{"compound": "delafossite AgAlO2", "space_group": "R-3m", "experiment": "optical gap 3.6 eV (powder, diffuse reflectance)", "method": "TASK", "theoretical electronic band gap [eV]": 2.41}